Sc3AlN4 (Pm-3m), 2 GPa by MACE-MPA-0 (machine-learned potential) → volume 11 Å³/atom
MgVRh2 (P4/mmm) by DFT-PBEsol → volume 14 Å³/atom
Cd2STe (P-4m2) by PET-MAD-S 1.6 (machine-learned potential) → volume 30 Å³/atom
cubic perovskite KTaO3, +2.4% uniaxial strain parallel to [001] by DFT-r2SCAN → volume 13 Å³/atom [measured: unstrained KTaO3 (Pm-3m): volume = 12.69 Å³/atom (298 K, diffraction)]
ZnTlAsSe (R3m) by PET-OMat-S (machine-learned potential) → volume 28 Å³/atom
Al2ZrO5 (Cmcm), -0.5% (001) biaxial strain by OFR2 → volume 11 Å³/atom
La2NiGa (Amm2) by DFT-r2SCAN → volume 25 Å³/atom
Cu3AsSe3S (R3m) by DFT-HSE06 → volume 21 Å³/atom
SrV2PdS8 (P-3) by LDA+U → volume 20 Å³/atom
TaNbCo3Cu (R3m), +3% (0001) biaxial strain by rev-vdW-DF2 → volume 13 Å³/atom
Sr2TeBr2 (C2/m) by r²SCAN+D3(BJ) → volume 37 Å³/atom
SrCaZrPbO6 (R3), +0.8% uniaxial strain parallel to [1-100] by r²SCAN+rVV10 → volume 14 Å³/atom
Ti5Si (Cmmm) by PET-OMAD-S (machine-learned potential) → volume 16 Å³/atom
Cs2SeI4 (I4/mmm), +3% (001) biaxial strain by PET-OMAD-S+D3(BJ) (machine-learned potential) → volume 46 Å³/atom
Al3PSb2 (I-4m2), at 6 GPa by DFT-r2SCAN → volume 24 Å³/atom
HfTaW2Mo4 (P4/mmm) by AM05 → volume 16 Å³/atom
InAl3P4 (Amm2), at 1.5 GPa by PET-MAD-S 1.6+D3(BJ) (machine-learned potential) → volume 21 Å³/atom
Cu5Ga (Cmmm), +1% (001) biaxial strain by PET-OMat-S (machine-learned potential) → volume 12 Å³/atom
SrCa2As2 (P-3m1) by PET-OMat-S+D3(BJ) (machine-learned potential) → volume 30 Å³/atom
RhNi3Al4 (Im-3m) by DFT (LDA) → volume 12 Å³/atom
NiAs-type BaO (P63/mmc) by MACE-MPA-0 (machine-learned potential) → volume 22 Å³/atom
InGa2Al2Sb5 (I-4m2) by PET-MAD-S 1.6 (machine-learned potential) → volume 30 Å³/atom
NaLiBr2 (P4/mmm) by DFT (LDA) → volume 22 Å³/atom
Cd2HgMgS4 (Pmm2) by DFT-PBEsol → volume 24 Å³/atom
SnSe (Cmc2_1) by r²SCAN+rVV10 → volume 27 Å³/atom [measured: SnSe (Fm-3m): volume = 27.27 Å³/atom (diffraction)]
Ti2IrB2 (P4/mbm) by rMS-RPBEl → volume 11 Å³/atom
InAl3P2As2 (R3m), +1% (0001) biaxial strain by DFT-PBEsol → volume 23 Å³/atom
CrSnO2 (P6_3/mmc), -0.75% (11-20) biaxial strain by r²SCAN+rVV10 → volume 13 Å³/atom
wurtzite AlP (P6_3mc), +1.6% (0001) biaxial strain by AM05 → volume 21 Å³/atom
MgHf3C (Pm-3m) by TM → volume 18 Å³/atom
TiSiC2 (Pmn2_1) by BEEF-vdW → volume 12 Å³/atom
ZnAl2Se4 (P-42m) by DFT (LDA) → volume 23 Å³/atom [measured: ZnAl2Se4 (I-4): volume = 23.58 Å³/atom (diffraction)]